[DFT-HSE06] SnGeO2 in P4/nmm, Sn_i^{0} defect, 32-atom cell, from the pure elements (remark: doubtful: it includes the strain energy of another functional's geometry): E_f = 5.27 eV
[SOGGA] YCaO4 (010) surface in Cm, 3.7 Å film: electronic DOS in a window of about ±0.2 eV centered on the Fermi energy = 1.160 states/eV per atom
[HSE12s+SOC] InNiMg (100) surface in Pnma, 17.0 Å film: workfunction = 3.93 eV
[DFT (LDA)] CoFePI in Pmm2, nanosheet, 1 layer (remark: doubtful: it includes the strain energy of another functional's geometry): formation enthalpy = -0.08 eV/atom
[r2SCAN+rVV10] Mo2TlO2Cl7 in Pmmn, Vac_Cl^{0} defect (site 2 of 3), 24-atom cell, from the pure elements: E_f = 2.56 eV
[DFT-PBEsol] Pt2TaSi3, (010)-oriented film, about 9 Å thick (on the ordered crystal's own axes), with Ti for the outermost Ta: average nearest-neighbor distance = 2.423 Å, thickness t measured between outermost atomic centres = 7.636 Å, substituent–host NN distance in the slab = 2.523 Å
[DFT-HSE06] PtBaTeO6 (11-20) surface in P312, 5.3 Å film (remark: doubtful: the cells may differ in a second way, such as a distortion that only some of them made, so their differences needn't come from the stated change): theoretical minimum vertical band gap = 1.563 eV
[DFT-r2SCAN] PdTi5 in P2/m: electronic DOS in a window of about ±0.4 eV centered on the Fermi energy = 1.336 states/eV per atom, Hill shear modulus = 37.74 GPa, polycrystalline Young's modulus (Hill) = 103.2 GPa, Poisson's ratio νH in the Hill approximation = 0.367, polycrystalline longitudinal sound velocity = 5.562 km s⁻¹, polycrystalline shear wave velocity = 2.548 km s⁻¹
[DFT-r2SCAN] ZnSnO3 in Pnc2, (010) surface, 7.8 Å film: VBM depth below vacuum = 5.98 eV
[DFT-r2SCAN] Al4Ga3AgSr2 in P-4m2, Cd_Ag defect, 1 in 4: substitution energy E_sub = 0.16 eV
[HSEsol] ZnRh2Ge in Fm-3m, Ge_Zn^{0} defect, 32-atom cell: electronic DOS in a window of about ±0.4 eV centered on the Fermi energy = 0.402 states/eV per atom
[PET-OMat-S (machine-learned potential)] AuCuRb2I2Br4 in Fmmm: ω_max(Γ) of the simulation cell = 296.6 1/cm
[DFT-r2SCAN] NiSn2F6 (10-10) surface in P-3, 5.1 Å film: electron affinity χ = 4.51 eV
[r2SCAN+SOC] V2TaTiGe2 in P4mm: electronic DOS in a window of about ±0.4 eV centered on the Fermi energy = 0.469 states/eV per atom
[r2SCAN+rVV10] Pt2SnVSe8 in P2/m, Nb_Sn defect, 1 in 4 (remark: doubtful: the cells may differ in a second way, such as a distortion that only some of them made, so their differences needn't come from the stated change): electronic DOS in a window of about ±0.4 eV centered on the Fermi energy = 0.313 states/eV per atom, spin polarisation of the electronic states near the Fermi level = 41.88 %, net spin magnetic moment per cell = 6.519 μB, maximum atom-resolved spin moment = 1.729 μB
[DFT-PBEsol] AgLaCs2I6, (10-10)-oriented film, about 7 Å thick, with Cl for the outermost I: theoretical minimum vertical band gap = 2.923 eV
[HSE12] RuCaP, (100)-oriented film, about 12 Å thick (on the ordered crystal's own axes): electronic DOS in a window of about ±0.2 eV centered on the Fermi energy = 0.420 states/eV per atom
[DFT-PBEsol] NbTi2Ge6, (001)-oriented film, about 14 Å thick ({0001} on the underlying hexagonal axes), with Hf for the outermost Ti: electronic DOS in a window of about ±0.2 eV centered on the Fermi energy = 0.535 states/eV per atom
[DFT-r2SCAN] AgPd2Mg7 (11-20) surface in P3m1, 9.2 Å film (remark: doubtful): electronic DOS in a window of about ±0.2 eV centered on the Fermi energy = 0.406 states/eV per atom
[r2SCAN+D3(BJ)] Zn7S4Se3 in R3, I substituting for Se, 1 in 6: substitution energy E_sub = 2.55 eV
[DFT-r2SCAN] CaB2H8 in P4_2/m, Y_Ca defect, 1 in 4: theoretical largest energy gap near the Fermi level = 4.618 eV, theoretical energy gap between occupied and unoccupied states = 0.385 eV
[DFT-r2SCAN] Bi4Au2Rh in C2/m: electronic DOS in a window of about ±0.4 eV centered on the Fermi energy = 0.445 states/eV per atom
[DFT-HSE06] HgRbBr3 (001) surface in C2/m, 20.4 Å film: average nearest-neighbor distance = 2.788 Å, film thickness measured between the outermost atomic centers = 18.26 Å, minimum interatomic distance = 2.551 Å
[HSEsol] NiTbMg in Cmcm: total magnetic moment per atom = 2.13 μB per atom
[optB88-vdW] PtSr2NSb in P4/mmm, Sn_Sb defect, 1 in 6: electronic DOS in a window of about ±0.4 eV centered on the Fermi energy = 0.328 states/eV per atom
[r2SCAN+D3(BJ)] Ti2Hf3S10, P_S defect (site 3 of 5) in a sheet, 1 in 20 (remark: doubtful): workfunction = 6.48 eV
[DFT (LDA)] CoTi2 (101) surface in I4/mmm, 11.3 Å film: total magnetic moment per atom = 0.00 μB per atom
[DFT-r2SCAN] ScV4Al8 in I4/mmm, neutral Sc-on-V antisite, 26-atom cell (remark: doubtful): spin polarisation of the electronic states near the Fermi level = -6.92 %, net spin magnetic moment per cell = 2.707 μB, maximum atom-resolved spin moment = 1.749 μB
[DFT-HSE06] GaAg2BaGe (100) surface in P4/nmm, 4.5 Å film: workfunction = 3.00 eV
[PET-MAD-S 1.6 (machine-learned potential)] Ba2GeNAs in P2_1/m (remark: without LO-TO splitting): ω_max(Γ) = 648 1/cm
[vdW-DF-cx] γ-dinickel orthosilicate: maximum atom-resolved spin moment = 1.562 μB [expt.: Ni2SiO4 (Pnma): ordered moment = 2.03 μB (for Ni, 2 K, neutron powder diffraction)]
[HSE12] AuYSi (10-10) surface in P-62m, 12.0 Å film: workfunction = 2.80 eV